First-principles data

ordered Ba₀.₂₅Sr₀.₇₅O [Pm3̄m, cubic], K incorporated on the Sr sublattice; the study of a defect in DD-RSH-CAM (with r2SCAN's lattice and size correction); DD-RSH-CAM donor ionization energy: 5.04 eV; DD-RSH-CAM acceptor ionisation energy of the defect, measured from the valence band edge: 1.42 eV; DD-RSH-CAM energy separation between the deepest defect level and the nearer of the VBM and CBM: 1.42 eV
Dy2O3 [Ia-3]; HSE (remark: 4f levels left out); calculated lowest direct bandgap: 5.50 eV [measured: band gap = 4.9 eV (optical edge)]
Y8GeSi7O28 [Cm]; r2SCAN0; density: 4.15 g/cm3; decomposition energy ΔE_d (compound minus competing phases): 3 meV/atom
CoSi₂Y [Cmcm, orthorhombic]; r²SCAN; total magnetic moment per atom: 0.00 μ_B/atom
F₂₄Mn₁₅O₄Sn [Cm, monoclinic]; r2SCAN+U; shear modulus: 32 GPa; Young's modulus of elasticity: 87 GPa
Ca₃O₈Ta₂ [I4₁/a, tetragonal]; r2SCAN+U, scaled to measurement; r2SCAN+U-derived photon energy of Mn(II) emission: 2.39 eV
LaLiSe₂ [P2₁/c, monoclinic]; r²SCAN; mean atomic volume: 24.5 A^3/atom
Cu₂O₄Sc [C2/c, monoclinic]; r²SCAN; largest atomic magnetic moment: 0.56 μ_B; magnetisation μ_0M: 0.00 T; energy of the lowest non-ferromagnetic order relative to the ferromagnetic state: -7 meV per magnetic atom
Ti4RuHg [P4/mmm]; r²SCAN; density: 8.19 g/cm3; decomposition energy ΔE_d (compound minus competing phases): 32 meV/atom; cohesive energy: 4.59 eV atom⁻¹; Fermi-level density of states: 0.69 per eV per atom
AuHfNi [Pnma, orthorhombic], (001) surface plane, non-spin-polarized; r²SCAN; surface energy γ: 1.90 J m-2
α-NaOH [Cmcm]; HSE; calculated lowest direct bandgap: 4.92 eV
Ag₃InSr₂ [Cm, monoclinic]; GGA-PBEsol; total magnetic moment per atom: 0.00 μ_B/atom
Ta3Si [P42/n], (110) surface; r²SCAN; WF: 3.75 eV
InSiTe₃ [R3̄, rhombohedral]; r2SCAN+rVV10; mean atomic volume: 31.3 A^3/atom
CrB-type GeY; r²SCAN; total magnetic moment per atom: 0.00 μ_B/atom
N₆Zr₅ [C2/m, monoclinic]; r2SCAN+rVV10; density: 6.37 g/cm3; decomposition energy ΔE_d (compound minus competing phases): 32 meV/atom; cohesive energy: 7.24 eV atom⁻¹; Fermi-level density of states: 0.24 per eV per atom
Ag₂CaZn₃ [P6/mmm, hexagonal]; r²SCAN; density: 6.80 g/cm3; decomposition energy ΔE_d (compound minus competing phases): -1 meV/atom; cohesive energy: 2.27 eV atom⁻¹; Fermi-level density of states: 0.39 per eV per atom
CaMg2Bi2 [P-3m1]; r²SCAN; ΔE_f: -0.71 eV atom⁻¹
AgI [F-43m]; the study of doping limits (r2SCAN+rVV10, against HSE06's band edges); n-type dopability limit below the conduction-band minimum (CBM): 1.36 eV; p-type doping limit above the VBM: -0.20 eV
CaPbSe₂ [R3̄m, rhombohedral]; HSE06 with spin-orbit coupling; E_g,dir − E_g (HSE06+SOC): 0.00 eV; HSE06 band gap reduction due to spin-orbit coupling: 0.48 eV
Ba₃O₉Sc₄ [R3̄m, rhombohedral]; HSE; calculated bandgap energy: 4.95 eV
Co3Pd5 [Cmmm]; r²SCAN; density: 10.72 g/cm3; decomposition energy ΔE_d (compound minus competing phases): 46 meV/atom; cohesive energy: 4.31 eV atom⁻¹; Fermi-level density of states: 0.65 per eV per atom
Co₃RuSc₄ [P4/mmm, tetragonal], (104) surface plane; r²SCAN; surface energy γ: 1.95 J m-2
LaPd₃Pt₂ [Cmmm, orthorhombic], (001) surface plane; DFT-LDA; surface energy γ: 1.93 J m-2